Simulation summary

Formula; Symmetry; Case; Method; Result; lab value
Hg2Mg2SeTe3; No. 25; on the lattice of Cd2Hg2SeTe3; PBE0; calculated smallest direct gap 1.732 eV; -
SiGe; No. 8; at 1.5 GPa; MACE-MPA-0 (machine-learned potential); lowest optical phonon at the zone centre (negative if imaginary) 99.30 cm⁻¹; -
GePb5C2; No. 160; -; PET-MAD-S 1.6 (machine-learned potential); volume 25.9 Å³/atom; -
AlGa2N3; No. 186; +2.25% shear strain between [0001] and [11-20]; PBE+D4; calculated smallest direct gap 2.476 eV; AlGa2N3 (alloy, P63mc): band gap 4.09 eV (film, photoluminescence peak)